Calculated properties

Within DFT (r2SCAN), PtSrGe (space group P213) is found to have a lattice parameter along the a axis of 6.626 Å, a mass density of 8.112 g/cm³, a mean NN distance of 2.689 Å and a min. internuclear distance of 2.404 Å. Measurements on it find a = 6.602 Å.

ZnPd3Y2Si4 (space group P-4m2) was studied in DFT (r2SCAN), where its lattice parameter along the a axis equals 4.072 Å and its c equals 10.28 Å.